Computed values

MnAl3 (P-6m2) / r²SCAN / maximum local magnetic moment: 2.52 Bohr magnetons / magnetisation μ0M: 0.07 T / spin polarization ratio at the Fermi energy (absolute value): 14 % / ferromagnetic stabilization energy relative to the lowest competing magnetic order: -41 meV per magnetic atom
cryolite-type Na3CuF6 (P21/c) / r2SCAN+U (remark: the magnetic order is undecided) / maximum local magnetic moment: 1.23 Bohr magnetons / magnetisation μ0M: 0.20 T / ferromagnetic stabilization energy relative to the lowest competing magnetic order: 0.0 meV per magnetic atom
IrMn3Sc2 (C2/m) / r²SCAN (remark: the magnetic order is undecided) / maximum local magnetic moment: 3.37 Bohr magnetons / magnetisation μ0M: 0.28 T / spin polarization ratio at the Fermi energy (absolute value): 0.00 % / ferromagnetic stabilization energy relative to the lowest competing magnetic order: -215 meV per magnetic atom
La5Ir2 (C2/c) / r²SCAN (remark: the magnetic order is undecided) / maximum local magnetic moment: 0.04 Bohr magnetons / magnetisation μ0M: 0.02 T / spin polarization ratio at the Fermi energy (absolute value): 6 % / ferromagnetic stabilization energy relative to the lowest competing magnetic order: 3 meV per magnetic atom
Tc2MnSi (Fm-3m) / r²SCAN / maximum local magnetic moment: 2.59 Bohr magnetons / magnetisation μ0M: 0.00 T / spin polarization ratio at the Fermi energy (absolute value): 0.00 % / ferromagnetic stabilization energy relative to the lowest competing magnetic order: -60 meV per magnetic atom
Al3Co4Mn (Pmmm) / r²SCAN (remark: the magnetic order is undecided) / maximum local magnetic moment: 3.23 Bohr magnetons / magnetisation μ0M: 0.59 T / spin polarization ratio at the Fermi energy (absolute value): 41 % / ferromagnetic stabilization energy relative to the lowest competing magnetic order: 2 meV per magnetic atom
Cu3SiO4 (I-42m) / r²SCAN (remark: the magnetic order is undecided) / maximum local magnetic moment: 0.35 Bohr magnetons / magnetisation μ0M: 0.13 T / ferromagnetic stabilization energy relative to the lowest competing magnetic order: 3 meV per magnetic atom
AcSr4 (R-3m) / r²SCAN / maximum local magnetic moment: 0.32 Bohr magnetons / magnetisation μ0M: 0.00 T / spin polarization ratio at the Fermi energy (absolute value): 0.00 % / ferromagnetic stabilization energy relative to the lowest competing magnetic order: -43 meV per magnetic atom
CePd2Sn3 (Pbcm) / r²SCAN (remark: the magnetic order is undecided) / maximum local magnetic moment: 1.04 Bohr magnetons / magnetisation μ0M: 0.00 T / spin polarization ratio at the Fermi energy (absolute value): 0.00 % / ferromagnetic stabilization energy relative to the lowest competing magnetic order: -1 meV per magnetic atom
RuScSr2O6 (P-1) / r²SCAN / maximum local magnetic moment: 1.54 Bohr magnetons / magnetisation μ0M: 0.00 T / ferromagnetic stabilization energy relative to the lowest competing magnetic order: -66 meV per magnetic atom; vs expt.: RuScSr2O6 (P21/c): ordered moment 1.97 μB (for Ru, 3 K, neutron powder diffraction)
Fe2TiO5 (Cmcm) / r2SCAN+U / maximum local magnetic moment: 3.90 Bohr magnetons / magnetisation μ0M: 0.00 T / ferromagnetic stabilization energy relative to the lowest competing magnetic order: -116 meV per magnetic atom
NbNi5 (F-43m) / r²SCAN (remark: the magnetic order is undecided) / maximum local magnetic moment: 0.22 Bohr magnetons / magnetisation μ0M: 0.12 T / spin polarization ratio at the Fermi energy (absolute value): 12 % / ferromagnetic stabilization energy relative to the lowest competing magnetic order: 0.0 meV per magnetic atom
Cd2MnI6 (P-31m) / r2SCAN+U+rVV10 / maximum local magnetic moment: 4.63 Bohr magnetons / magnetisation μ0M: 0.00 T / ferromagnetic stabilization energy relative to the lowest competing magnetic order: -1 meV per magnetic atom
Al8Cr4Th (I4/mmm) / r²SCAN / maximum local magnetic moment: 2.89 Bohr magnetons / magnetisation μ0M: 0.00 T / spin polarization ratio at the Fermi energy (absolute value): 0.00 % / ferromagnetic stabilization energy relative to the lowest competing magnetic order: -333 meV per magnetic atom
Mn3VP4 (Pm) / r²SCAN / maximum local magnetic moment: 2.73 Bohr magnetons / magnetisation μ0M: 0.00 T / spin polarization ratio at the Fermi energy (absolute value): 0.00 % / ferromagnetic stabilization energy relative to the lowest competing magnetic order: -34 meV per magnetic atom
Mn5B6 (Cmmm) / r²SCAN / maximum local magnetic moment: 2.43 Bohr magnetons / magnetisation μ0M: 1.46 T / spin polarization ratio at the Fermi energy (absolute value): 23 % / ferromagnetic stabilization energy relative to the lowest competing magnetic order: 8 meV per magnetic atom
AgVAs2S6 (P1) / r2SCAN+rVV10 / maximum local magnetic moment: 1.72 Bohr magnetons / magnetisation μ0M: 0.11 T / ferromagnetic stabilization energy relative to the lowest competing magnetic order: 2 meV per magnetic atom
SnGd4Se3 (I4/mmm) / HSE06 (remark: the magnetic order is undecided) / maximum local magnetic moment: 7.11 Bohr magnetons / magnetisation μ0M: 0.00 T / ferromagnetic stabilization energy relative to the lowest competing magnetic order: -6 meV per magnetic atom
MnNi2Te3 (P6_3/mmc) / r²SCAN / maximum local magnetic moment: 4.22 Bohr magnetons / magnetisation μ0M: 0.00 T / spin polarization ratio at the Fermi energy (absolute value): 0.00 % / ferromagnetic stabilization energy relative to the lowest competing magnetic order: -44 meV per magnetic atom
CoMgO2 (P2_1/m) / r2SCAN+U / maximum local magnetic moment: 2.61 Bohr magnetons / magnetisation μ0M: 0.00 T / ferromagnetic stabilization energy relative to the lowest competing magnetic order: -26 meV per magnetic atom
V4Ti2O9 (P-1) / r2SCAN+U / maximum local magnetic moment: 1.84 Bohr magnetons / magnetisation μ0M: 0.00 T / ferromagnetic stabilization energy relative to the lowest competing magnetic order: -47 meV per magnetic atom
NiVAs (Pnma) / r²SCAN / maximum local magnetic moment: 1.80 Bohr magnetons / magnetisation μ0M: 0.00 T / spin polarization ratio at the Fermi energy (absolute value): 0.00 % / ferromagnetic stabilization energy relative to the lowest competing magnetic order: -71 meV per magnetic atom
V3SrO7 (Pmmn) / r2SCANh / maximum local magnetic moment: 0.70 Bohr magnetons / magnetisation μ0M: 0.00 T / ferromagnetic stabilization energy relative to the lowest competing magnetic order: -6 meV per magnetic atom
HfNi2Si (P6_3/mmc) / r²SCAN (remark: the magnetic order is undecided) / maximum local magnetic moment: 0.08 Bohr magnetons / magnetisation μ0M: 0.04 T / ferromagnetic stabilization energy relative to the lowest competing magnetic order: 0.0 meV per magnetic atom